DFT results

At the r2SCAN+rVV10 level, Y$_2$AuO$_2$ [I4/mmm] shows a density of states within about 0.2 eV of the Fermi level of 0.173 states/eV per atom. At the HISS level, ScNi$_2$Si [P6$_3$/mmc] shows a density of states within about 0.2 eV of the Fermi level of 0.355 states/eV per atom. According to DFT-PBEsol, SnGe3 [P-4m2] has a density of states within about 0.2 eV of the Fermi level of 0.060 states/eV per atom. According to DFT (LDA), Zr$_2$Si$_2$TeSe [P4mm] has a density of states within about 0.2 eV of the Fermi level of 0.093 states/eV per atom. According to DFT-HSE06, Ti$_2$BN [Cmcm] ([100]–[010] shear strain: +2.25%) has a density of states within about 0.2 eV of the Fermi level of 0.212 states/eV per atom, an energy relative to the unstrained cell of 2.398 meV/atom and a shear stress of 3.370 GPa. At the WC level, ZrMo$_3$C$_2$N$_2$ [Pmmm] (same cell size and shape as ZrNb$_3$C$_2$N$_2$) shows a density of states within about 0.2 eV of the Fermi level of 0.683 states/eV per atom. At the WC level, MgSn$_3$ [Pm-3m] (remark: doubtful) shows a density of states within about 0.2 eV of the Fermi level of 0.531 states/eV per atom and a mean Fermi velocity of 7.921 10⁵ m/s. According to DFT (LDA), cubic CaFeO$_3$ (same cell size and shape as SrFeO$_3$) has a density of states within about 0.2 eV of the Fermi level of 0.240 states/eV per atom, a spin polarisation near the Fermi level of -33.86 % and a largest spin moment on one atom of 2.675 μB. In experiments on CaFeO3 (Pnma), the ordered moment is 3.5 μB (for Fe, the larger of two Fe moments, in a spiral model, at 15 K, by neutron diffraction, on a powder). According to PBEsol+SOC, TiRuPdGa [I-4m2] has a density of states within about 0.2 eV of the Fermi level of 0.325 states/eV per atom and a mean Fermi velocity of 5.410 10⁵ m/s. According to TPSS, ZrNiCuAl [F-43m] (under biaxial strain of -0.75% in the (001) plane) has a density of states within about 0.2 eV of the Fermi level of 0.438 states/eV per atom, a mean Fermi velocity of 3.707 10⁵ m/s, an energy relative to the unstrained cell of 0.965 meV/atom and a mean in-plane stress, positive in tension of -1.229 GPa. At the vdW-DF2 level, Hf$_3$SSe$_4$Te [P3m1] (uniaxially strained by -0.5% along [11-20]) shows a density of states within about 0.2 eV of the Fermi level of 0.183 states/eV per atom. According to OFR2, Ti$_2$W$_5$ [R-3m] has a density of states within about 0.2 eV of the Fermi level of 0.895 states/eV per atom. According to DFT-HSE06, Ta$_3$As [Pm-3n] (same cell size and shape as V$_3$As) (remark: doubtful) has a density of states within about 0.2 eV of the Fermi level of 0.238 states/eV per atom. At the DFT-r2SCAN level, NbV$_2$Ga$_3$ [C2/m] shows a density of states within about 0.2 eV of the Fermi level of 0.606 states/eV per atom. At the optB88-vdW level, Ru$_2$Ni$_2$GeSi [P4mm] shows a density of states within about 0.2 eV of the Fermi level of 1.143 states/eV per atom, a spin polarisation near the Fermi level of -23.02 % and a largest spin moment on one atom of 0.623 μB. According to optPBE-vdW, Rb$_2$NaCdF$_6$ [Fm-3m] (remark: doubtful: the average over energy may be far from the value at the Fermi level itself, and can even change the other way) has a density of states within about 0.2 eV of the Fermi level of 0.856 states/eV per atom.